| formula | symmetry | case | theory | remark | result | experimental value |
|---|---|---|---|---|---|---|
| PrMgGa | #189 | - | r2SCAN | - | calculated density 5.27 g/cm³; energy above the convex hull of competing phases -54 meV atom⁻¹; DOS at E_F 0.12 per eV per atom | - |
| Ba3V2O7 | #139 | - | r2SCAN | - | volume 13.8 Å³ per atom | - |
| Li3AgSe2 | Ibam | - | r2SCAN | - | bulk modulus B_0 34 GPa | - |
| rock-salt BaTe | Fm-3m | - | r2SCAN | - | calculated density 4.99 g/cm³; energy above the convex hull of competing phases -312 meV atom⁻¹; cohesive energy (E_coh) 4.27 eV/atom | density = 5.13 g/cm³ (298 K), cohesive energy = 707 kJ/mol (heats of formation) |
| MgCdSe2 | P-4m2 | - | r2SCAN+rVV10 | - | formation energy from the elements -1.09 eV/atom | - |
| CdCr2Se3S | #44 | - | r2SCAN | - | maximum magnetic moment on an individual atom 2.88 μB; saturation magnetisation μ_0M_s 0.46 T; lowest energy among non-FM spin configurations, referenced to FM 14 meV per magnetic atom | - |
| Ni2Rh | #139 | - | r2SCAN | - | bulk modulus B_0 227 GPa | - |
| Nb3Cr3C | Fd-3m | - | r2SCAN | - | G 133 GPa; modulus of elasticity 340 GPa | - |
| Al2GeTe | I-42d | - | derived from DFT (r2SCAN) | - | band gap of the r2SCAN starting point for G0W0 1.35 eV | - |
| orthorhombic GdTiO3(100) surface | - | - | r2SCAN | - | VBM depth below vacuum 3.11 eV | - |
| sarcopside-type Ni3(PO4)2 | #14 | - | r2SCAN+U+rVV10 | - | calculated E_gap 3.92 eV | band gap = 4.74 eV (powder, diffuse reflectance) |
| K2Sn2Se5 | C2/c | - | HSE06 | - | calculated minimum direct band gap 1.84 eV; calculated E_gap with SO coupling 1.68 eV | - |
| Tb2Se3 | #62 | - | HSE06+D3 | 4f levels left out | calculated minimum direct band gap 0.77 eV | - |
| Er3Fe2Si3 | #63 | - | r2SCAN | - | G 75 GPa; modulus of elasticity 179 GPa | - |
| LiBa2ZnFeN3 | #9 | - | r2SCAN | - | volume 17.9 Å³ per atom | - |
| Sr3SnCl8 | #139 | - | r2SCAN+rVV10 | - | magnetic moment per atom 0.00 μ_B/atom | - |
| La4MgMo2O12 | #2 | - | r2SCAN+U | - | calculated density 6.66 g/cm³; energy above the convex hull of competing phases 21 meV atom⁻¹ | - |
| FePd12Sn3 | P4/mmm | - | r2SCAN | - | G 56 GPa; modulus of elasticity 151 GPa | - |
| Ti2C | R-3m | - | r2SCAN | - | ρ_0λ 12.2 10⁻¹⁶ Ω m²; resistivity–mean free path product along the most favorable axis 10.3 10⁻¹⁶ Ω m²; worst-axis ρλ product 18.8 10⁻¹⁶ Ω m²; spin polarization of the current (negative for minority spin) 0.00 % | - |
| La5Cu19P12 | #189 | - | r2SCAN | - | magnetic moment per atom 0.00 μ_B/atom | - |
| SrPb3Hf3TeO13 | #160 | no spin | r2SCAN | - | volume 14.6 Å³ per atom | - |
| Sr2CeMnO6 | P21/c | - | r2SCAN+U | - | maximum altermagnetic spin splitting 0.09 eV; mean altermagnetic spin-splitting energy ⟨ΔE⟩ 0.015 eV; E(lowest non-altermagnetic order) − E(lowest altermagnetic order) -0.1 meV per magnetic atom | - |
| In7Te(601) surface | #65 | - | r2SCAN+rVV10 | perhaps lowered by a distortion | specific surface energy 0.35 J/m^2 | - |
| KBaCu | #164 | - | r2SCAN | - | calculated density 2.77 g/cm³; energy above the convex hull of competing phases 8 meV atom⁻¹; cohesive energy (E_coh) 2.28 eV/atom; DOS at E_F 0.72 per eV per atom | - |
| CaAl2Se2S2 | #66 | - | AFQMC on cohesion (with the RPA's size correction) | - | auxiliary-field QMC cohesive energy E_coh 4.433 eV/atom; relative correlation contribution to the cohesive energy 32 % | - |
| YMoO3 | #62 | u: 3.5, double counting: following, bands: r2scan, kelvin: 600 | r2SCAN+DMFT at 600 K with U = 3.5 eV | - | DMFT magnetic-ion character of the band-edge states (lesser of the two edge values, 0 if there is no gap or a broad band defines it) 79 % | - |
| LaNiCd | #63 | - | r2SCAN | - | magnetic moment per atom 0.00 μ_B/atom | - |
| Mn2Pd3CuIn2 | #160 | - | r2SCAN | - | volume 15.9 Å³ per atom | - |
| Li2BeSiO4 | #7 | - | derived from diffusion Monte Carlo on cohesion (with LDA's fixed nodes) and from the RPA on formation and cohesion (on r2SCAN's orbitals) | - | cohesive-energy deficit in the random-phase approximation (RPA) 0.25 eV/atom | - |
| B31 RhGe | - | - | r2SCAN | - | volume 15.1 Å³ per atom | volume = 15.01 Å³/atom (diffraction) |
| Fe3GaAl2(110) surface | #47 | - | r2SCAN | - | specific surface energy 1.74 J/m^2 | - |
| InSnAs | #44 | - | HSE06 | - | calculated E_gap 0.00 eV | - |